compound	space group	system	theory	remark	net spin moment [μB per atom]	observed
Fe$_{6}$CoAl	P4/mmm	-	WC	-	1.87	-
MnAs	Pnma	-	HSEsol	-	1.50	MnAs (phase not stated): saturation moment per atom 1.7 μB (low-temperature saturation value)
Mo$_{2}$TiS$_{6}$	P$\bar{3}$1m	in the Hf$_{2}$TiS$_{6}$ lattice	HSE06 hybrid DFT	-	0.10	-
CoPdNi$_{4}$	C2/m	uniaxial strain ∥ [100]: -1.5%	DFT (PBEsol)	-	0.77	-
Ce2Pt4ZnSn3	P-4m2	-	PBEsol+SOC	-	0.15	-
Co$_{4}$CuIn$_{3}$	P4/mmm	-	OFR2	-	0.46	-
Fe$_{5}$Ru$_{4}$Si$_{3}$	Imm2	in the Fe$_{5}$Co$_{4}$Si$_{3}$ lattice	HISS	-	1.34	-
strontium iron molybdenum oxide Sr2FeMoO6	P4/mmm, no. 123	P4/mmm order with 67% unlike pairs	r2SCAN meta-GGA	doubtful	0.40	Sr2FeMoO6 (double perovskite, I4/m): saturation moment per atom 0.39 μB (highly B-site ordered sample, highest value obtained)
GdC$_{2}$	C2/c	-	HSE06 hybrid DFT	-	2.35	-
NiGaF6	R-3	spins alternating (10-10) planes	DFT (PBEsol)	-	0.00	-
FeCuGe	Cmcm	in the FeCuSi lattice	r2SCAN meta-GGA	-	0.00	-
KGdTe$_{2}$	R$\bar{3}$m	uniaxial strain ∥ [1$\bar{1}$00]: +0.5%	r2SCAN meta-GGA	-	1.75	-
VMn$_{3}$Se$_{6}$	R$\bar{3}$	-	HSE06 hybrid DFT	-	1.40	-
Fe5Co4Ni	P4/mmm	-	DFT (PBEsol)	-	2.12	Fe5Co4Ni (alloy, Im-3m): saturation moment per atom 2.126 μB (300 K, VSM saturation at room temperature)
MnCo$_{3}$Al$_{2}$	P$\bar{3}$m1	-	AM05	-	0.68	-
cubic SrNiYTaO6	F-43m, cubic	-	r2SCAN meta-GGA	-	0.20	-
CrNb$_{2}$CN$_{2}$	I4/mmm	-	DFT-LDA	-	0.29	-
HfFe$_{2}$	Fd$\bar{3}$m	tetrahedral magnetic structure	HSE06 hybrid DFT	-	0.00	HfFe2 (MgCu2 type, Fd-3m): saturation moment per atom 0.973 μB
MoCo4Pt	F-43m	+1% biaxial strain in the (001) plane	DFT (PBEsol)	-	0.51	-
LaMnSbO6	P312	+2% biaxial strain in the (0001) plane	DFT (PBEsol)	-	0.33	-
NiTa$_{2}$F$_{12}$	P$\bar{1}$	-	PBEsol+SOC	-	0.13	-
orthorhombic BaVS$_{3}$	-	-	DFT (PBEsol)	-	0.10	-
RbMnCl$_{3}$	P4/mbm	spin-parallel state	LDA+U	-	1.00	-
Fe$_{2}$NiZnP	P4/mmm	-	AM05	not the ground state	0.79	-